Computed values

With DFT (PBEsol), we obtain for NbP (P6_3/mmc) a crystal density of 6.502 g/cm^3, an average nearest-neighbor distance of 2.491 Å, a unit-cell parameter a of 3.467 Å, a c of 12.15 Å and an average distance from the Nb site to its 6 nearest neighbors of 2.514 Å. Measurements on NbP (tetragonal, I41md) find a density of 6.5 g/cm³ (298 K). Calculations on CaCu5-type LaNi5 (P6/mmm) with r2SCAN meta-GGA yield a crystal density of 8.559 g/cm^3, an average nearest-neighbor distance of 2.507 Å, a unit-cell parameter a of 4.956 Å, a c of 3.944 Å and an average distance from the Ni site to its first coordination shell of 2.450 Å. Experimentally, LaNi5 (P6/mmm) has a density of 8.3 g/cm³ and a = 5.017, c = 3.987 Å (quoted from Buschow and van Mal).